Calculated properties

## cubic Sr$_3$NP in Pm-3m, no. 221
PBEsol results
remark: without LO-TO splitting
highest phonon wavenumber at q = 0 (without LO–TO splitting): 281 cm^-1

## trigonal Au$_2$ScGaS$_4$ in P-3m1, no. 164
SevenNet-0 (machine-learned potential) results
remark: without LO-TO splitting
highest phonon wavenumber at q = 0 (without LO–TO splitting): 358 cm^-1

## tetragonal YScInN$_3$ in I4mm, no. 107, -1% (100) biaxial strain
PBEsol results
remark: without LO-TO splitting
highest phonon wavenumber at q = 0 (without LO–TO splitting): 593 cm^-1

## CuPt-ordered Ga$_2$PAs, +0.75% (11-20) biaxial strain
GFN1-xTB (tight binding) results
remark: without LO-TO splitting
highest phonon wavenumber at q = 0 (without LO–TO splitting): 296 cm^-1

## rock-salt NaBr in Fm-3m, +0.75% biaxial strain in the (111) plane
PBE results
remark: without LO-TO splitting
highest phonon wavenumber at q = 0 (without LO–TO splitting): 125 cm^-1
lab value: NaBr (Fm-3m): highest zone-centre phonon = 135 cm⁻¹ (film, far-infrared transmission)

## YAlO3 in I4/mcm
PBEsol+D3(BJ)-ATM results
remark: without LO-TO splitting
highest phonon wavenumber at q = 0 (without LO–TO splitting): 803 cm^-1

## monoclinic MoPtSe$_4$ in C2/m, no. 12
GFN1-xTB (tight binding) results
remark: doubtful: it relaxed to a cell whose proportions differ from the given one's by over 8%; without LO-TO splitting
highest phonon wavenumber at q = 0 (without LO–TO splitting): 207 cm^-1

## PbHgTe2 in P3m1
PET-OMat-S+D3(BJ) (machine-learned potential) results
remark: without LO-TO splitting
highest phonon wavenumber at q = 0 (without LO–TO splitting): 136 cm^-1

## rutile (TiO$_2$), -0.75% (001) biaxial strain
r2SCAN results
remark: without LO-TO splitting
highest phonon wavenumber at q = 0 (without LO–TO splitting): 826 cm^-1
lab value: unstrained TiO2 (rutile, P42/mnm): highest zone-centre phonon = 826 cm⁻¹ (Raman)

## tetragonal Hf$_2$Au in I4/mmm, no. 139, +1.5% (001) biaxial strain
PBE results
remark: without LO-TO splitting
highest phonon wavenumber at q = 0 (without LO–TO splitting): 161 cm^-1

## Ga2AlSb3 in P3m1
PET-MAD-S 1.6 (machine-learned potential) results
remark: without LO-TO splitting
highest phonon wavenumber at q = 0 (without LO–TO splitting): 329 cm^-1

## La4Fe3O10 in I4/mmm
MACE-MPA-0 (machine-learned potential) results
remark: without LO-TO splitting
highest phonon wavenumber at q = 0 (without LO–TO splitting): 614 cm^-1

## SnGeSi2N4 in I-4
MACE-MPA-0 (machine-learned potential) results
remark: doubtful: it relaxed to a cell whose proportions differ from the given one's by over 8%; without LO-TO splitting
highest phonon wavenumber at q = 0 (without LO–TO splitting): 890 cm^-1

## monoclinic MgZnCl$_4$ in C2/m, no. 12
PBEsol+D3 results
remark: without LO-TO splitting
highest phonon wavenumber at q = 0 (without LO–TO splitting): 343 cm^-1

## trigonal In$_2$Ga$_2$Se$_3$Te in P3m1, no. 156
PET-OMat-S+D3(BJ) (machine-learned potential) results
remark: without LO-TO splitting
highest phonon wavenumber at q = 0 (without LO–TO splitting): 253 cm^-1

## cubic TiTaRuCu in F-43m, no. 216, P = 6 GPa
MACE-MPA-0 (machine-learned potential) results
remark: without LO-TO splitting
highest phonon wavenumber at q = 0 (without LO–TO splitting): 229 cm^-1